LDA gives Mg₂Pb₂SeTe₃ (space group P4̄m2, tetragonal) a computed direct band gap of 1.079 eV. r2SCAN gives KIBr₂ (space group P6₃/mmc, hexagonal) a mean clamped-ion dielectric constant of 2.861, a directionally averaged long-wavelength refractive index of 1.692 and an extraordinary minus ordinary refractive index of 0.636. vdW-DF-cx predicts that HfTiSn2S4Se4 (space group P1) (remark: doubtful: it includes the strain energy of another functional's geometry) has a ΔEf of -0.87 eV atom⁻¹. PET-OMAD-S (machine-learned potential) gives SnPbGe₄S₂Te₄ (space group Cm, monoclinic) (+3% (001) biaxial strain) a strain energy Es of 7.276 meV per atom and a ⟨σ∥⟩ (tension positive) of 1.479 GPa. PBEsol predicts that MgSnBr₆ (space group R3̄, rhombohedral) has a V/N of 28.0 Å³ per atom. LDA gives Mg₂YAg (space group F4̄3m, cubic) a B0 of 63 GPa. HSE06 predicts that Ta₅Mo (space group P3̄m1, trigonal) has a C33 of 299.7 GPa, a C44 of 82.74 GPa, a ν (Hill average) of 0.350, a vL (polycrystal) of 4.430 km/s, a transverse sound velocity vt of the polycrystalline aggregate of 2.130 km/s and a Debye temperature derived from elastic moduli of 274.0 K. PET-OMat-S (machine-learned potential) gives Y₂Pt₂Ag (space group Immm, orthorhombic) a V/N of 21.6 Å³ per atom. MACE-MPA-0 (machine-learned potential) predicts that MnSiO₃ (space group R3̄, rhombohedral) (+1.6% (0001) biaxial strain) (remark: without LO-TO splitting) has a highest phonon wavenumber at q = 0 (without LO–TO splitting) of 728 cm^-1. PBEsol+D4 gives rock-salt ZnO (-1.5% [111] uniaxial strain) (remark: without LO-TO splitting) a highest phonon wavenumber at q = 0 (without LO–TO splitting) of 250 cm^-1. Measurements on unstrained ZnO (P63mc) find a highest zone-centre phonon of 551.7 cm⁻¹ (single crystal, 10 K, inelastic neutron scattering). HSE06 predicts that HfAu (space group P4/nmm, tetragonal) (remark: without LO-TO splitting) has a highest phonon wavenumber at q = 0 (without LO–TO splitting) of 165 cm^-1. LDA gives Sc₂HfN (space group Immm, orthorhombic) ((001) plane strained biaxially by +2.4%, remaining dimensions unchanged) a computed energy band gap of 0.00 eV. LAK gives NiGe (space group P4/nmm) a V/N of 13.5 Å³ per atom. As measured, NiGe (Pnma) has a volume of 13.40 Å³/atom (diffraction). r2SCAN gives Ti3V2WRh3Ga3 (space group Imm2) a near-Fermi-level density of states (DOS, window half-width ≈ 0.4 eV) of 0.378 states/eV per atom, an electron spin polarization in an energy window around EF of -46.84 %, a max. Γ phonon freq. (computed cell) of 290.2 cm^-1, a maximum local spin moment of 2.506 Bohr magnetons and a TiVRhGa–TiWRhGa mixing energy (F4̄3m endmembers as reference) of -6.550 meV per atom. PET-OMat-S (machine-learned potential) gives TiAlGe (space group P6̄2m, hexagonal) a lowest ω_opt(Γ) (< 0 if imaginary) of 104.3 cm^-1. PET-OMat-S (machine-learned potential) predicts that Ba₄NiZn (space group P4/mmm, tetragonal) has a ΔEf of 0.00 eV atom⁻¹.